Computed values

Calculations on Ta2Mo2CN in I-4m2, #119 with SevenNet-l3i5 (machine-learned potential) yield a formation energy of -0.4 eV/atom. With PBE+D3(BJ), we obtain for Pt2SSe3 in P3m1, #156 a formation energy of -0.4 eV/atom. When SnS2 (berndtite, P-3m1) is measured, the formation enthalpy is -149.8 kJ/mol (298 K). With r2SCAN+D3(BJ), we obtain for 4H-SnS2 in P63mc (remark: doubtful: it includes the strain energy of another functional's geometry) a formation energy of -0.6 eV/atom. Calculations on CdHg3Zn4Se8 in R3m with DFT-LDA yield a formation energy of -0.4 eV/atom. With MACE-MPA-0 (machine-learned potential), we obtain for HfZr2N3 in Immm, #71 a formation energy of -1.8 eV/atom. Calculations on YScCl6 in R3, #146 with PET-OMAD-S+D3(BJ) (machine-learned potential) yield a formation energy of -2.3 eV/atom. With BLYP, we obtain for SrCu2S2 in I4/mmm a formation energy of -0.9 eV/atom. Calculations on a two-dimensional crystal of BiSbSeTe2 in R3m, #160 (1 monolayer) with DFT-LDA (remark: doubtful: it includes the strain energy of another functional's geometry) yield a formation energy of -0.2 eV/atom. Calculations on GaAl4Sb5 in R3m, #160 with MACE-MPA-0+D3(BJ) (machine-learned potential) yield a formation energy of -0.1 eV/atom. With MACE-MPA-0+D3(BJ) (machine-learned potential), we obtain for K2BiNbO6 in Fm-3m, #225 a formation energy of -2.0 eV/atom. With DFT (PBE), we obtain for Sr5Ca3 in I4/mmm, #139 a formation energy of 0.0 eV/atom. With AM05, we obtain for W2Pt4NiSi5 in Pm, #6 (remark: doubtful: it includes the strain energy of another functional's geometry) a formation energy of -0.5 eV/atom. Calculations on Al5P3As2 in Imm2, #44 with MACE-MPA-0 (machine-learned potential) yield a formation energy of -0.6 eV/atom. As measured, BeO (P63mc) has a formation enthalpy of -143.1 kcal/mol (298 K). Calculations on wurtzite BeO in P63mc with SevenNet-0 (machine-learned potential) yield a formation energy of -2.8 eV/atom. Calculations on ZnCd3TeSe3 in R3m, #160 with WC (remark: doubtful: it includes the strain energy of another functional's geometry) yield a formation energy of -0.5 eV/atom. With PET-OMat-S (machine-learned potential), we obtain for PbBrI in P3m1, #156 (remark: doubtful: it includes the strain energy of another functional's geometry) a formation energy of -0.9 eV/atom. With DFT (PBEsol), we obtain for GaAlO3 in R-3, #148 a formation energy of -2.5 eV/atom. With PET-MAD-S 1.6 (machine-learned potential), we obtain for CaZnBiF in P4/nmm a formation energy of -1.8 eV/atom. With DFT (PBEsol), we obtain for La3AlO6 in Cmc2_1, #36 a formation energy of -3.5 eV/atom. With DFT (PBE), we obtain for In3P2Sb in Pm, #6 (remark: doubtful: it includes the strain energy of another functional's geometry) a formation energy of -0.1 eV/atom. With PET-OMat-S (machine-learned potential), we obtain for Au4AsP5 in Cm, #8 a formation energy of -0.1 eV/atom. With BLYP, we obtain for YGa2AlN4 in Cmm2, #35 a formation energy of -1.0 eV/atom. Calculations on InGa3As2Sb2 in Pm, #6 with DFT-LDA yield a formation energy of -0.2 eV/atom. Calculations on Ni2InSb in Pmn21 with RPBE yield a formation energy of 0.0 eV/atom. With DFT-LDA, we obtain for NbSnS4 in P-3m1, #164 a formation energy of -0.8 eV/atom. Experimentally, LaGa2 (P6/mmm) has a formation enthalpy of -208 kJ/mol (give or take 0.025, by direct synthesis calorimetry). Calculations on LaGa2 in Imma, #74 with r2SCAN+D3(BJ) (remark: doubtful: it includes the strain energy of another functional's geometry) yield a formation energy of -0.7 eV/atom. Calculations on ZrTi3O8 in Cm with r2SCAN meta-GGA (remark: doubtful: it includes the strain energy of another functional's geometry) yield a formation energy of -3.4 eV/atom. With MACE-MPA-0+D3(BJ) (machine-learned potential), we obtain for LaYO3 in C2/m, #12 a formation energy of -3.7 eV/atom. With r2SCAN meta-GGA, we obtain for L12 AgAu3 in Pm-3m, #221 (remark: doubtful: it includes the strain energy of another functional's geometry) a formation energy of -0.1 eV/atom. Calculations on Ba3CdFe2O6 in C2/m, #12 with DFT (PBE) yield a formation energy of -1.8 eV/atom. In the lab, PbO (phase not stated) shows a formation enthalpy of -217.32 kJ/mol (298.15 K). Calculations on PbO in Pmn2_1, #31 with SevenNet-l3i5 (machine-learned potential) (remark: doubtful: it includes the strain energy of another functional's geometry) yield a formation energy of -1.1 eV/atom. With PET-MAD-S 1.6 (machine-learned potential), we obtain for a sheet of HfZr2SeS5 a formation energy of -1.8 eV/atom.